Simulation summary

formula  symmetry  case  theory  V/N [Å³ per atom]  experiment
Sn3PtS8  R-3m  +1.6% biaxial strain in the (0001) plane  PET-OMAD-S (machine-learned potential)  23.0  -
Ag2Cd  I4/mmm  -0.75% biaxial strain in the (001) plane  vdW-DF-cx  17.8  -
GaAs (gallium arsenide)  #194  -  PET-OMat-S (machine-learned potential)  19.7  GaAs (F-43m): volume = 22.59 Å³/atom (diffraction)
MgAl₂O₄ (magnesium aluminate)  #160  -  PBEsol  9.5  MgAl2O4 (Fd-3m): volume = 9.87 Å³/atom (diffraction)